Simulation summary

DFT (r2SCAN) run on AcRu2In2B [P3] finished: average volume per atom = 21.9 Å^3/atom
r2SCAN, from the Fermi surface run on PaUCo₂ [P222₁] finished: average plasma frequency ω_p = 2.41 eV
DFT (r2SCAN) run on Ca₃Ga₄Ge [I4/mcm] finished: heat of formation = -0.42 eV per atom
r2SCAN+rVV10 run on NaMg₃N [P6₃/mmc] finished: heat of formation = -0.17 eV per atom
DFT (r2SCAN) run on TcAs [P6̄2c] finished: ρ = 9.01 g/cc, energy relative to competing phases = 146 meV atom⁻¹, cohesive energy of the solid = 4.69 eV per atom, DOS at E_F = 0.47 per eV per atom
DFT (r2SCAN) run on LaBi₂O₄Br [P4/mmm] finished: average volume per atom = 18.6 Å^3/atom
r2SCAN+D4 run on (PCl₄)(TeCl₅) [P4/n] finished: average volume per atom = 29.1 Å^3/atom [expt.: (PCl4)(TeCl5) (Ima2): volume 28.65 Å³/atom (diffraction)]
DFT (PBEsol) run on LiBe₄ [P3̄m1] finished: calculated band gap = 0.00 eV
DFT (r2SCAN) run on chalcopyrite copper indium sulfide [I4̄2d] finished: net magnetization = 0.00 μB per atom
hybrid DFT (HSE06) run on silver bismuth selenide (AgBiSe₂) [I4₁/amd] finished: calculated band gap = 0.37 eV [expt.: AgBiSe2 (P-3m1): band gap 0.6 eV (at an unstated temperature)]
r2SCAN+rVV10 run on aluminum chloride (AlCl₃) [C2/m] finished: heat of formation = -1.86 eV per atom [expt.: formation enthalpy -704.3 kJ/mol (298.15 K, evaluated thermochemical table)]
r2SCAN+rVV10 run on Sr₃Mn₄Hg₂P₆ [C2/m] finished: heat of formation = -0.81 eV per atom
r2SCAN with independent particles and HSE06's gap, where absorption reaches 1 per μm run on orthorhombic tantalum(V) nitride (remark: by direct transitions alone, 0.22 eV above the indirect gap) finished: E(α = 1 μm⁻¹) = 2.48 eV
DFT (PBEsol) run on MgNiAs [F4̄3m] finished: bulk resistivity at room temperature = 15.2 uOhm cm
DFT (r2SCAN) run on TiTc₂Si [Fm3̄m] finished: heat of formation = -0.59 eV per atom
r2SCAN+rVV10 run on Cs₃Te₂Cl₂ [I4/mmm] finished: width of the spectral range with hyperbolic behavior = 2.66 eV, smallest principal plasma frequency ħω_p = 0.01 eV